With r2SCAN, we obtain for B incorporated on the N sublattice (next to 4 Hf, 1 Mo and 1 Ti) in hafnium titanium molybdenum nitride (Hf2TiMoN2) [Amm2, No. 38] (site fraction 1/8) an energy of substitution of 2.51 eV.
Calculations on a neutral Bi vacancy (site 1 of 4) in Ca4Ni3Bi8 [P-4m2] (30-atom cell) with PBEsol yield a N(E) within ~0.4 eV of E_F of 0.658 states/eV per atom.
Calculations on a neutral Pd-on-Fe antisite (next to 10 Ni and 2 Pt) in Fe-Pt-Pd-Ni compound Fe3PtPdNi7 [Pmm2, No. 25] (48 atoms per supercell, pure elements as reference) with SevenNet-0 (machine-learned potential) yield an E_f of 0.21 eV.
With HSE06, we obtain for a (0001)-oriented surface of CmCl3 [P63/m, No. 176] (4.1 Å thick layer) a computed VBM–CBM gap of 6.14 eV.
With r2SCAN, we obtain for the Sc-Pd-Cu-Al compound Sc2PdCuAl4 [Amm2, No. 38] a N(E) within ~0.2 eV of E_F of 0.288 states/eV per atom.
With r2SCAN, we obtain for Hg incorporated on the Na sublattice in cesium potassium sodium telluride (CsKNa2Te2) [C2/m, No. 12] (site fraction 1/8) (remark: doubtful: the moment doesn't fit the electron count, so bands are partly filled on this k-mesh) a total spin magnetic moment of the cell of 0.777 Bohr magnetons and a largest local magnetic moment (spin contribution) of 0.142 Bohr magnetons.
Calculations on the Hf-Zn-In compound Hf2ZnIn [P4/mmm, No. 123] with PBEsol yield a compression modulus of 115 GPa.
Calculations on GdCrO3 [Pnma] with PBEsol (remark: not the ground state) yield a largest local magnetic moment (spin contribution) of 6.877 Bohr magnetons.
Calculations on Cl incorporated on the S sublattice (site 3 of 3) in barium platinum sulfide (Ba6PtS5) [C2/m, No. 12] (site fraction 1/15) with PBEsol yield a total spin magnetic moment of the cell of 0.943 Bohr magnetons and a largest local magnetic moment (spin contribution) of 0.022 Bohr magnetons.
Calculations on SSe7Zr4 [R3m, No. 160] with PET-OMAD-S (machine-learned potential) yield a V/N of 24.5 A^3/atom.
As measured, undoped Ge0.8Si0.2 (diamond, random alloy, Fd-3m) has a band gap of 0.85 eV (300 K). With HSE06@PBE, we obtain for a neutral Ge-on-Si antisite in Ge4Si [C2/m] (30-atom cell) a computed maximum gap around the Fermi energy of 0.913 eV and a computed gap between the highest occupied and lowest unoccupied levels of 0.913 eV.
Calculations on a neutral Fe-on-Ti antisite (site 3 of 3) in Zr-Ti-Fe compound ZrTi3Fe4 [P4/mmm, No. 123] (32 atoms per supercell, pure elements as reference) with r2SCAN (remark: doubtful) yield an E_f of 1.01 eV.